monoclinic Na7AgPd4Te7Se (Cm) by r²SCAN+rVV10 -> average volume per atom 25.5 Å3/atom
orthorhombic Y2MoO6 (Ccce) by r²SCAN+rVV10 -> average volume per atom 12.7 Å3/atom [experimental value: Y2MoO6 (C2/c): volume 12.70 Å³/atom (diffraction)]
orthorhombic IrZn2Sb (Cmc21) by r²SCAN+rVV10 -> formation energy -0.24 eV per atom
tetragonal Mn9Si7N16 (P-4) by DFT (r2SCAN) -> shear modulus 88 GPa, Young's modulus E 229 GPa
rhombohedral BaMn3FeF11 (R3) by DFT (r2SCAN) -> density 4.17 g/cm^3, energy relative to competing phases 113 meV per atom, cohesive energy E_c 4.61 eV per atom
rhombohedral Cu2OsTaO6 (R-3) by r²SCAN+U -> energy of the lowest non-ferromagnetic order relative to the ferromagnetic state -104 meV per magnetic atom
tetragonal Y4MgIrSi2 (I4/mcm) by DFT (r2SCAN) (remark: the magnetic order is undecided) -> total magnetic moment per atom 0.12 μB per atom
scheelite ZrGeO4 by hybrid DFT (HSE06) -> theoretical energy band gap 5.78 eV